Formula; Space group; Case; Method; Remark; Result; experiment
MoP(10-10) surface; P63/mmc, hexagonal; 8.3-Å-thick slab; PBEsol; doubtful: it includes the strain energy of another functional's geometry; surface energy σ 1.87 J m⁻²; -
spinel Al2MgS4; -; -; LDA; doubtful: it includes the strain energy of another functional's geometry; formation energy from the elements -1.34 eV atom⁻¹; -
CrTi2N3(001) surface; Immm, orthorhombic; 8.8-Å-thick slab; PBEsol; -; "mean NN distance 2.013 Å; extent of the slab's atomic coordinates along the surface normal 7.302 Å; minimum interatomic distance 1.966 Å"; -
WMoIn2As2; C2/m; (100) surface, 9.3 Å film; RPBE; -; electronic density of states near the Fermi level (within about 0.2 eV) 0.744 states/eV per atom; -
zinc-blende AlP; -; -; rev-vdW-DF2; -; atomic volume 20.8 Å³ per atom; -
SnZnO3(001) surface; C2/m, monoclinic; 17.4-Å-thick slab; HSE06@PBE; -; computed direct gap E_g,dir 3.139 eV; bulk SnZnO3 (R-3): band gap = 3.7 eV (powder, optical absorption)
ThGaSi; I-4m2; (100) surface, 4.2 Å film; MACE-MPA-0 (machine-learned potential); -; surface energy σ 1.22 J m⁻²; -
PbTe; P63/mmc, hexagonal; -; optB86b-vdW; doubtful: it includes the strain energy of another functional's geometry; formation energy from the elements -0.36 eV atom⁻¹; PbTe (altaite, Fm-3m): formation enthalpy = -68.6 kJ/mol (298.15 K)
GeSiO4; C2; (001) surface, 6.3 Å film; r²SCAN; -; computed direct gap E_g,dir 3.583 eV; -
Ba2TiSnO6; P4mm; Ni substituting for Sn, 1 in 4; vdW-DF-cx; doubtful: it includes the strain energy of another functional's geometry; substitution energy 3.67 eV; -
TiSi2(010) surface; Immm, orthorhombic; 15.4-Å-thick slab; PBEsol; -; DOS at the Fermi level 0.571 states/eV per atom; -
half-Heusler NiMnSb; F-43m; Au substituting for Ni, 1 in 8; PBE; -; "electronic density of states near the Fermi level (within about 0.4 eV) 0.293 states/eV per atom; spin polarization P close to the Fermi level 60.44 %; total spin moment m_s of the cell 32.99 Bohr magnetons; maximum local spin moment 3.792 Bohr magnetons"; -
ScY2Sb3; Immm, orthorhombic; -; PBE; -; computed VBM–CBM gap 0.00 eV; -
PbSnS2; P4/mmm, tetragonal; -; MACE-MPA-0 (machine-learned potential); -; maximum phonon frequency at Γ (simulation cell) 125.8 cm⁻¹; -
2H-SiC; P63mc; neutral C vacancy, 36-atom cell, C-rich; LDA; doubtful: it includes the strain energy of another functional's geometry; E_f 4.72 eV; -
WRuN; P4/nmm; -; PBE+rVV10L; -; electronic density of states near the Fermi level (within about 0.2 eV) 0.722 states/eV per atom; -
MgCaTe4; P21/c, monoclinic; -; GLLB-SC; doubtful; effective mass of electrons 0.86 m_e; -
Cd3Nb2Sb3P; R3m, rhombohedral; -; r²SCAN; -; "theoretical density 6.301 g/cc; mean NN distance 2.559 Å; a-axis lattice constant 8.983 Å; c lattice constant 10.40 Å; average nearest-neighbor distance around P (CN = 5) 2.500 Å; average nearest-neighbor distance around Sb (CN = 5) 2.808 Å"; -
Ti3WSi3Ge; Pm, monoclinic; aluminum incorporated on the silicon sublattice (next to 4 Ge, 2 Si, 4 Ti and 2 W), x_Al = 8.33%; r²SCAN; -; electronic density of states near the Fermi level (within about 0.4 eV) 0.525 states/eV per atom; -
In2S3; R-3c; -; SevenNet-l3i5 (machine-learned potential); -; atomic volume 22.9 Å³ per atom; volume = 21.83 Å³/atom (diffraction)
La2Be3As4; P-6m2, hexagonal; -; PBE; -; formation energy from the elements -0.58 eV atom⁻¹; -
MoW2Ge3Si3(010) surface; Cm, monoclinic; 4.6-Å-thick slab; PBEsol; -; work function 4.52 eV; -
BiMgK; -; (100) film, thickness t ≈ 7 Å (ordered-cell indices), Tl substitution at the outermost K sites; PBE+rVV10L; -; IP 4.42 eV; -
sellaite (MgF2); -; (001) surface plane, 7.7-Å-thick slab; PBE0@PBE; -; IP 10.08 eV; -